Computed values

As measured, PbI2 (P-3m1) has a formation enthalpy of -175.48 kJ/mol (298 K).
Q: What does r²SCAN+rVV10 give for monoclinic lead iodide [No. 14]?
A: The heat of formation is -0.7 eV/atom.

Task: estimate the GGA-PBEsol result for Zr2VO5(PO4) [Aem2].
Answer: heat of formation -2.9 eV/atom

Q: What does r²SCAN give for tetragonal lithium molybdenum sulfide LiMo$_{2}$S$_{4}$ [No. 98]?
A: The heat of formation is -0.8 eV/atom.

In experiments on SrSeO3 (phase not stated), the formation enthalpy is -250.4 kcal/mol (298 K).
Q: What does r²SCAN+rVV10 give for monoclinic strontium selenite [No. 11]?
A: The heat of formation is -2.1 eV/atom.

Q: What does r²SCAN+rVV10 give for PdSi3As4 [I-42m]?
A: The heat of formation is 0.0 eV/atom.

Task: estimate the GGA-PBEsol result for hexagonal zirconium carbide Zr$_{3}$C [No. 194].
Answer: heat of formation -0.5 eV/atom

Q: What does r²SCAN+rVV10 give for Zn2AlAsSe2 [P3m1]?
A: The heat of formation is -0.7 eV/atom.

In experiments on CsPO3 (P21/c), the formation enthalpy is -1241 kJ/mol, or -2.573 eV/atom (298.15 K, National Bureau of Standards evaluation).
Task: estimate the r²SCAN+rVV10 result for monoclinic cesium metaphosphate [No. 14].
Answer: heat of formation -2.5 eV/atom

Task: estimate the r²SCAN+rVV10 result for Ge7Sb2Se10 [Cm].
Answer: heat of formation -0.2 eV/atom

Q: What does r²SCAN give for Cs2KLuF6 [Fm-3m]?
A: The heat of formation is -3.6 eV/atom.

Q: What does r²SCAN+U give for tetragonal magnesium chromium molybdenum oxide MgCrMoO$_{4}$ [No. 115]?
A: The heat of formation is -2.4 eV/atom.

Task: estimate the r²SCAN result for orthorhombic potassium niobium oxide KNb$_{2}$O$_{5}$ [No. 65].
Answer: heat of formation -2.8 eV/atom

Q: What does r²SCAN+rVV10 give for tetragonal Pb$_{2}$OF$_{2}$ [No. 132]?
A: The heat of formation is -2.0 eV/atom.

Task: estimate the rev-vdW-DF2 result for triclinic mercury hafnium chloride Hg$_{2}$HfCl$_{6}$ [No. 2].
Answer: heat of formation -1.4 eV/atom

Task: estimate the r²SCAN result for orthorhombic barium aluminum silicide Ba$_{3}$Al$_{2}$Si$_{2}$ [No. 71].
Answer: heat of formation -0.5 eV/atom

Q: What does r²SCAN+rVV10 give for hexagonal copper titanium sulfide CuTiS$_{2}$ [No. 186]?
A: The heat of formation is -1.1 eV/atom.

Q: What does r²SCAN give for tetragonal barium technetium phosphide BaTc$_{2}$P$_{2}$ [No. 139]?
A: The heat of formation is -0.9 eV/atom.

Task: estimate the vdW-DF3-opt2 result for CdZnBe2Te4 [I-4].
Answer: heat of formation -0.4 eV/atom

When MnS (green, I, Fm-3m) is measured, the formation enthalpy is -48.8 kcal/mol, or -1.06 eV/atom.
Task: estimate the HSE result for hexagonal manganese sulfide [No. 186].
Answer: heat of formation -1.2 eV/atom

Task: estimate the r²SCAN+rVV10 result for RbPt2S3 [R-3m].
Answer: heat of formation -0.8 eV/atom

Task: estimate the r²SCAN result for LuAl3O6 [R3].
Answer: heat of formation -3.4 eV/atom

Task: estimate the optB86b-vdW result for trigonal yttrium indium sulfide YInS$_{2}$ [No. 164].
Answer: heat of formation -1.5 eV/atom

Task: estimate the r²SCAN result for KScCr2O8 [C2/m].
Answer: heat of formation -2.4 eV/atom

Task: estimate the rev-vdW-DF2 result for rhombohedral strontium lead tin iodide SrPbSnI$_{6}$ [No. 160].
Answer: heat of formation -0.9 eV/atom